DFT results

At the r²SCAN level, PbHgS2 (P3m1) (remark: doubtful) shows an atomic volume of 30.5 Å^3/atom.
According to PBE, ordered Hf0.5Ti0.5Si (Cmmm) has an electronic density of states near the Fermi level (within about 0.2 eV) of 0.522 states/eV per atom.
At the HSE06@PBE level, zinc-blende ZnSe (F-43m) shows a calculated electronic band gap of 2.11 eV. Experiment gives ZnSe (F-43m) a band gap of 2.71 eV (direct).
At the PBEsol level, BeSc2P2Se (P-6m2) shows a harmonic mean of the directional hole effective masses of 0.311 m_0.
At the PET-OMat-S+D3(BJ) (machine-learned potential) level, trigonal tellurium (P3_121) shows an atomic volume of 32.7 Å^3/atom. In the lab, it shows a volume of 34.00 Å³/atom (diffraction).
According to SevenNet-l3i5 (machine-learned potential), LaBiAl2O6 (P4/mmm) has an atomic volume of 11.0 Å^3/atom.
According to LDA, Sc3InAl2N6 (C2) has a formation enthalpy of -1.65 eV/atom.
At the rev-vdW-DF2 level, SnGe4STe4 (R3m) (+1.5% [11-20] uniaxial strain) shows a strain energy of 1.158 meV atom⁻¹ and a uniaxial stress σ (positive in tension) of 0.945 GPa.
According to PBE, IrPdNi2Si4 (Pm) has an atomic volume of 13.7 Å^3/atom.
According to PBE, Ca2PtZn (Amm2) has an atomic volume of 24.9 Å^3/atom.
At the PBEsol level, FeCrSi2 (P21) (+3% uniaxial strain along [100]) shows an electronic density of states near the Fermi level (within about 0.2 eV) of 0.957 states/eV per atom, a spin polarization around the Fermi energy of 1.38 %, a largest local magnetic moment (spin contribution) of 0.081 Bohr magnetons, a strain energy of 8.164 meV atom⁻¹ and a uniaxial stress σ (positive in tension) of 7.224 GPa.
At the PBEsol level, PZT 50/50 (Pmm2) shows a formation enthalpy of -2.45 eV/atom.